Computed values

[DFT (PBE)] SnAuCu, (001) slab, thickness ~13 Å, In replacing the outermost Sn atoms: D(E) averaged from about 0.2 eV below to about 0.2 eV above EF = 0.403 states/eV per atom
[DFT (PBE)] YBe2N2Br(11-20) (P-6m2, No. 187), film thickness 9.4 Å (remark: doubtful: the cells may differ in a second way, such as a distortion that only some of them made, so their differences needn't come from the stated change): E_vac − E_VBM = 3.69 eV
[MS2] NbS (P-6m2, No. 187): D(E) averaged from about 0.2 eV below to about 0.2 eV above EF = 0.632 states/eV per atom, average Fermi velocity = 5.760 10⁵ m/s
[PBE+D3(BJ)] VS2 (P-3m1, No. 164), two-dimensional (2D) nanosheet, 1L: E_vac − EF = 5.43 eV
[r2SCAN meta-GGA] YbSi(001) (Cmcm, No. 63), film thickness 5.8 Å (remark: doubtful: two programs disagree under PBEsol): D(E) averaged from about 0.2 eV below to about 0.2 eV above EF = 1.051 states/eV per atom
[DFT (PBE)] SnSiO4 (C2): electron effective mass = 0.68 mₑ
[DFT (PBE)] Fe2GeSi (P21, No. 4): magnetic moment per atom = 0.50 Bohr magnetons per atom [experiment: FeSi0.5Ge0.5 (alloy, P213): saturation moment per atom 0.1 μB (polycrystal, spontaneous moment)]
[DFT (PBEsol)] SnGe7Si2 (R3m, No. 160), Ga_Si defect (next to 4 Ge), Ga doping level: 16.7%: unit-cell parameter a = 4.028 Å, unit cell dimension c = 49.86 Å, average distance from the impurity site to the 4 nearest atoms = 2.448 Å, volume change per atom = 0.211 %
[DFT (PBE)] Sn3Hf3N8 (R-3m, No. 166), neutral V_Sn defect (6-fold site), 28 atoms per supercell, pure elements as reference (remark: doubtful: it includes the strain energy of another functional's geometry): formation energy E_f = 5.93 eV
[DFT (PBEsol)] β-NaFeO2-type ZnGeN2: atomic volume = 11.3 Å3/atom [experiment: volume 11.40 Å³/atom (diffraction)]
[DFT (PBE)] PdTaNbS6 (Cm), sheet, 2 layers: D(E) averaged from about 0.2 eV below to about 0.2 eV above EF = 0.161 states/eV per atom
[LDA (VWN)] NaCl-type InP(001), film thickness 13.7 Å (remark: doubtful: it includes the strain energy of another functional's geometry): specific surface energy = 0.57 J m⁻² [experiment: InP (F-43m): surface energy 0.86 J/m² ((110) face, fracture surface energy)]